Q: What does WC give for PbSc2SnO6 (lead scandium tin oxide) (space group R3)?
A: The calculated band gap is 2.25 eV.

Task: estimate the HISS result for TaWSe3Te (space group P3m1) (+1.5% shear deformation between [0001] and [1-100]).
Answer: calculated band gap 0.00 eV

Task: estimate the hybrid DFT (HSE06) result for Ti2SiC (space group P4/mmm) (uniaxial [100] strain of +0.5%).
Answer: calculated band gap 0.00 eV

Task: estimate the DFT (PBEsol) result for intermetallic TaPtAl (space group F-43m) (uniaxial [110] strain of -3.6%) (remark: doubtful: the gap is so narrow that the bands may be crossed or inverted).
Answer: calculated band gap 0.11 eV

Task: estimate the optB88-vdW result for intermetallic YScZnAg (space group F-43m).
Answer: calculated band gap 0.00 eV

Q: What does r2SCAN+SOC give for intermetallic MgAg4Zn2Ga (space group P4/mmm) (at the lattice parameters of MgPd4Zn2Ga)?
A: The calculated band gap is 0.00 eV.

Task: estimate the v2-sregTM result for CsVS2 (cesium vanadium sulfide) (space group C2/c) (at the lattice parameters of CsVSe2).
Answer: calculated band gap 0.00 eV

Task: estimate the hybrid DFT (HSE06) result for Au2Ag2SnSb (gold silver tin antimonide) (space group I4mm).
Answer: calculated band gap 0.00 eV

Task: estimate the LDA (VWN) result for intermetallic TaAu5 (space group C2/m).
Answer: calculated band gap 0.00 eV

Q: What does HSEsol give for intermetallic AlNb2Mo2W (space group Cm)?
A: The calculated band gap is 0.00 eV.

Task: estimate the HSE12 result for zircon-type YVO4.
Answer: calculated band gap 4.99 eV
Measurements on YVO4 (I41/amd) find a band gap of 3.8 eV.

Q: What does r2SCAN+rVV10 give for Hg2STe (space group P-4m2) (+3% biaxial strain in the (001) plane, other dimensions held)?
A: The calculated band gap is 0.00 eV.

Task: estimate the hybrid DFT (HSE06) result for intermetallic In7Pb2 (space group P-31m).
Answer: calculated band gap 0.00 eV

Task: estimate the DFT (LDA) result for ordered Mg0.6Zn0.4O (space group R-3m) (+1.6% biaxial strain in (0001), no Poisson relaxation).
Answer: calculated band gap 2.77 eV

Q: What does DFT (PBEsol) give for Li2Ca2SbBi (space group P-6m2) (remark: doubtful: the gap is so narrow that the bands may be crossed or inverted)?
A: The calculated band gap is 0.03 eV.

Task: estimate the hybrid DFT (HSE06) result for Ti3V3C4Si2 (space group P3m1) (on the lattice of Ti3Ta3C4Si2).
Answer: calculated band gap 0.00 eV

Task: estimate the DFT (PBEsol) result for YCrF6 (space group R-3) (-3% biaxial strain in the (0001) plane).
Answer: calculated band gap 2.14 eV

Task: estimate the hybrid DFT (HSE06) result for Nb3Ge (niobium germanide) (space group Pm-3m).
Answer: calculated band gap 0.00 eV
Experiment gives Nb3Ge (Pm-3n) a band gap of 0 eV (a metal, no gap).

Q: What does HISS give for Sc5Te (scandium telluride) (space group P4/mmm)?
A: The calculated band gap is 0.00 eV.

Task: estimate the DFT (r2SCAN) result for ZrSi2-type HfSi2 ((010) in-plane biaxial strain of +1%).
Answer: calculated band gap 0.00 eV
Experimentally, unstrained HfSi2 (Cmcm) has a band gap of 0 eV (metallic, no gap).

Q: What does DFT (LDA) give for SiSe2 (space group P42/mnm)?
A: The calculated band gap is 0.00 eV.
When SiSe2 (phase not stated) is measured, the band gap is 2.4 eV.

Task: estimate the DD-PBE0 result for ordered Sc0.25In0.5Al0.25N (space group R-3m) ((0001) in-plane biaxial strain of +3.6%).
Answer: calculated band gap 2.12 eV

Q: What does M06 give for Sr2AuAs (strontium gold arsenide) (space group Fm-3m)?
A: The calculated band gap is 1.26 eV.

Task: estimate the HSE12 result for SrPt5 (space group P6/mmm).
Answer: calculated band gap 0.00 eV

Task: estimate the hybrid DFT (HSE06) result for BeCdSeTe (space group Pmm2) (uniaxial [001] strain of +0.5%).
Answer: calculated band gap 1.82 eV

Task: estimate the SCAN+rVV10 result for CaBiN (calcium bismuth nitride) (space group Pmmn).
Answer: calculated band gap 0.00 eV

Task: estimate the PBE0-1/3 result for SO2 (space group Aea2) (under an applied pressure of 2 GPa).
Answer: calculated band gap 5.67 eV

Q: What does r2SCAN+D3(BJ) give for Hf2TiS2Se4 (space group P3m1) (remark: doubtful: the gap is so narrow that the bands may be crossed or inverted)?
A: The calculated band gap is 0.12 eV.

Task: estimate the HSE12 result for ordered Al0.5Ga0.5VO4 (space group C2/m).
Answer: calculated band gap 5.25 eV

Task: estimate the DFT (PBEsol) result for K2SrSnS4 (potassium strontium tin sulfide) (space group I-42m) ((001) in-plane biaxial strain of -4.5%).
Answer: calculated band gap 2.24 eV

Task: estimate the hybrid DFT (HSE06) result for Sr2IrH5 (strontium iridium hydride) (space group I4mm) (uniaxial [001] strain of +3.6%).
Answer: calculated band gap 1.25 eV

Task: estimate the HISS result for Cu2MnSiS3Te (space group Cm) (remark: not the ground state).
Answer: calculated band gap 2.53 eV